Simulation summary

Formula & Symmetry & lab value & Functional & Result \\
\hline
CoRuIr & Imm2 & - & r2SCAN & formation energy from the elements 0.1 eV/atom \\
YIr2B2 & Fddd & volume 14.40 Å³/atom (diffraction) & r2SCAN & V/N 15 A^3/atom \\
NpSn3 & Pm-3m & - & r2SCAN & average Np Bader charge 1.22 e; average Sn Bader charge -0.41 e \\
Ba3BAsS7 & Pnma & - & r2SCAN+rVV10 & average electron effective mass 0.81 m0 \\
CsH2BrF8 & C2/m & - & r2SCAN & valence-band separation Ev1 − Ev2 1.49 eV \\
YZrRu2 & P4/mmm & - & r2SCAN & absorption cross section per unit volume of a small sphere in water from 400 to 700 nm 13 μm²/μm³; absorption cross section per unit volume of a small sphere in water from 700 to 1350 nm 6.5 μm²/μm³ \\
Rh3AuAl4 & P4/mmm & - & r2SCAN & Rh 4d contribution to N(EF) in states per eV per Rh atom 0.31; Au 5d contribution to N(EF) in states per eV per Au atom 0.070; Al 3p contribution to N(EF) in states per eV per Al atom 0.14 \\
Ca2MgPt2In3 & Cm & - & r2SCAN & reflectivity at 450 nm 52 %; reflectivity at 550 nm 47 %; reflectivity at 633 nm 53 %; reflectivity at 650 nm 56 % \\